First-principles data

r²SCAN+rVV10 gives GaS₃Sr (space group C2) a volume of 23 Å³/atom. DFT (r2SCAN) predicts that NbO₆SrV (space group P2₁2₁2₁) has a volume of 13 Å³/atom. DFT (r2SCAN) gives Ni₂ThZr₃ (space group Fmm2) a volume of 19 Å³/atom. DFT (r2SCAN) gives GaH₄Na (space group Cmcm) a volume of 13 Å³/atom. Measurements on it find a volume of 13.32 Å³/atom (diffraction).